Simulation summary

LAK gives Cu2MgAu in P4/mmm (keeping the AuAgCu2 lattice) a density of states N(E) averaged over approximately E_F ± 0.2 eV of 0.311 states/eV per atom and a mean Fermi speed of 10.21 10⁵ m/s.
r²SCAN predicts that Ru4CrV3 in Im-3m has a density of states N(E) averaged over approximately E_F ± 0.2 eV of 0.808 states/eV per atom, a spin polarization around the Fermi energy of 65.49 % and a maximum site-projected spin moment of 2.967 Bohr magnetons.
GGA-PBEsol gives CoPdO2 in R-3m (on the lattice of RhPdO2) a density of states N(E) averaged over approximately E_F ± 0.2 eV of 0.334 states/eV per atom, a mean Fermi speed of 2.932 10⁵ m/s, a directionally averaged bare plasma frequency of 2.930 eV, a ħω_p,ab of 3.542 eV, a directionally averaged resistivity–mean free path product of 22.71 10⁻¹⁶ Ω m² and a resistivity–mean free path product in the basal plane of 16.42 10⁻¹⁶ Ω m². In experiments on CoPdO2 (R-3m), the plasma energy is 4.13 eV (in the basal plane, at 295 K, from the optical conductivity, on a single crystal). In experiments on unstrained CoPdO2 (R-3m), the plasma energy is 4.09 eV (single crystal, in the basal plane, Drude fit to the optical conductivity).
WC gives omega-Nb in P6/mmm a density of states N(E) averaged over approximately E_F ± 0.2 eV of 0.935 states/eV per atom and a mean Fermi speed of 4.494 10⁵ m/s.
optB88-vdW gives BaSrAuGe in R3m a density of states N(E) averaged over approximately E_F ± 0.2 eV of 0.886 states/eV per atom and a mean Fermi speed of 2.489 10⁵ m/s.
r²SCAN predicts that PbTlRh2Ca in I4mm (at 5 GPa) has a density of states N(E) averaged over approximately E_F ± 0.2 eV of 0.405 states/eV per atom.
r²SCAN gives Sn3AgEu in I4mm a density of states N(E) averaged over approximately E_F ± 0.2 eV of 0.312 states/eV per atom, a spin polarization around the Fermi energy of 21.14 % and a maximum site-projected spin moment of 7.013 Bohr magnetons.
DFT-LDA predicts that InCoSi in P2_1/m (+2% isotropic strain within the (010) plane) has a density of states N(E) averaged over approximately E_F ± 0.2 eV of 0.543 states/eV per atom.
OFR2 gives ZnPtMg in Amm2 a density of states N(E) averaged over approximately E_F ± 0.2 eV of 0.278 states/eV per atom.
HSE gives BiZrSe in Immm a density of states N(E) averaged over approximately E_F ± 0.2 eV of 0.158 states/eV per atom.
r²SCAN gives vanadium(II) selenide in P6_3/mmc (-2.4% isotropic strain within the (0001) plane) (remark: not the ground state) a density of states N(E) averaged over approximately E_F ± 0.2 eV of 0.077 states/eV per atom, a spin polarization around the Fermi energy of 52.80 %, a maximum site-projected spin moment of 2.702 Bohr magnetons, a strain-induced change in total energy of 10.80 meV per atom and an average in-plane stress (tensile positive) of -3.815 GPa.
r²SCAN gives Si3Se4 in C2/m a density of states N(E) averaged over approximately E_F ± 0.2 eV of 0.276 states/eV per atom.
r2SCAN+rVV10 predicts that BaRh2As in R-3m has a density of states N(E) averaged over approximately E_F ± 0.2 eV of 0.383 states/eV per atom and a mean Fermi speed of 4.567 10⁵ m/s.
GGA-PBEsol gives Mg3SnS4 in P4/mmm (+3.6% shear strain between [100] and [001]) a density of states N(E) averaged over approximately E_F ± 0.2 eV of 0.023 states/eV per atom, a strain-induced change in total energy of 2.682 meV per atom and a shear stress of 1.237 GPa.
HSE predicts that Sb3GaN2As2 in Amm2 (on the lattice of In3GaN2As2) has a density of states N(E) averaged over approximately E_F ± 0.2 eV of 0.301 states/eV per atom.
r²SCAN predicts that Zn2PdZr3 in P4/mmm has a density of states N(E) averaged over approximately E_F ± 0.2 eV of 0.787 states/eV per atom, a G_Hill of 28.68 GPa, a Hill-averaged Young's modulus of 79.84 GPa, a single-crystal elastic constant C11 of 138.8 GPa, a single-crystal elastic constant C12 of 114.5 GPa and a single-crystal elastic constant C13 of 113.5 GPa.
DFT-LDA predicts that TiNb in I4/mmm has a density of states N(E) averaged over approximately E_F ± 0.2 eV of 1.837 states/eV per atom.
HSE gives Mo2V3 in R-3m (at 6 GPa) a density of states N(E) averaged over approximately E_F ± 0.2 eV of 0.542 states/eV per atom.
GGA-PBEsol predicts that Sn6SiC in P3m1 has a density of states N(E) averaged over approximately E_F ± 0.2 eV of 0.316 states/eV per atom, a G_Hill of 21.10 GPa, a Hill-averaged Young's modulus of 55.69 GPa, a single-crystal elastic constant C11 of 72.41 GPa, a single-crystal elastic constant C12 of 40.10 GPa and a single-crystal elastic constant C13 of 33.02 GPa.
WC+SOC predicts that Al2PtPd in P4/mmm has a density of states N(E) averaged over approximately E_F ± 0.2 eV of 0.331 states/eV per atom and a mean Fermi speed of 9.111 10⁵ m/s.
AM05+SOC predicts that D019 InNi3 (-2.4% [1-100] uniaxial strain) has a density of states N(E) averaged over approximately E_F ± 0.2 eV of 1.168 states/eV per atom, a maximum site-projected spin moment of 0.189 Bohr magnetons and a maximum absolute m_orb over all atomic sites of 0.015 Bohr magnetons.
rev-vdW-DF2 gives Ru5Re3 in P-6m2 a density of states N(E) averaged over approximately E_F ± 0.2 eV of 0.737 states/eV per atom.
r²SCAN gives AgLaMgSi2 in I-4m2 a density of states N(E) averaged over approximately E_F ± 0.2 eV of 0.420 states/eV per atom, an unscreened plasma frequency along c of 3.297 eV, a directionally averaged resistivity–mean free path product of 25.61 10⁻¹⁶ Ω m², a resistivity–mean free path product in the basal plane of 28.68 10⁻¹⁶ Ω m² and a ρ_0 × λ (∥ c) of 21.09 10⁻¹⁶ Ω m².
r²SCAN gives PtRh2Cu in I4/mmm (remark: doubtful: the average over energy may be far from the value at the Fermi level itself, and can even change the other way) a density of states N(E) averaged over approximately E_F ± 0.2 eV of 0.991 states/eV per atom.
r2SCAN+rVV10 gives Co3Fe5 in R32 a density of states N(E) averaged over approximately E_F ± 0.2 eV of 0.325 states/eV per atom, a spin polarization around the Fermi energy of -23.80 % and a maximum site-projected spin moment of 2.887 Bohr magnetons.
r²SCAN predicts that Ti3Zr3Ge2As in P-62m (+2% biaxial strain in (0001), no Poisson relaxation) has a density of states N(E) averaged over approximately E_F ± 0.2 eV of 0.373 states/eV per atom, a strain-induced change in total energy of 14.10 meV per atom and an average in-plane stress (tensile positive) of 6.075 GPa.
MS2 predicts that InY3O in Pm-3m (keeping the Y3AlO lattice) has a density of states N(E) averaged over approximately E_F ± 0.2 eV of 0.562 states/eV per atom.
OFR2 gives Ta5Pd2 in I4/mmm a density of states N(E) averaged over approximately E_F ± 0.2 eV of 0.829 states/eV per atom.
DFT-LDA predicts that MnCo2Ga3 in P4/mmm has a density of states N(E) averaged over approximately E_F ± 0.2 eV of 0.470 states/eV per atom, a spin polarization around the Fermi energy of -11.84 % and a maximum site-projected spin moment of 2.427 Bohr magnetons.
r2SCAN+D3(BJ) gives ZrPt2S3Se3 in P3m1 (at 2 GPa) a density of states N(E) averaged over approximately E_F ± 0.2 eV of 0.094 states/eV per atom.
r²SCAN gives Mo5Sc in Cmmm a density of states N(E) averaged over approximately E_F ± 0.2 eV of 0.551 states/eV per atom, a directionally averaged bare plasma frequency of 5.662 eV and a directionally averaged resistivity–mean free path product of 10.01 10⁻¹⁶ Ω m².
GAM gives HfV4Zr in F-43m a density of states N(E) averaged over approximately E_F ± 0.2 eV of 2.776 states/eV per atom.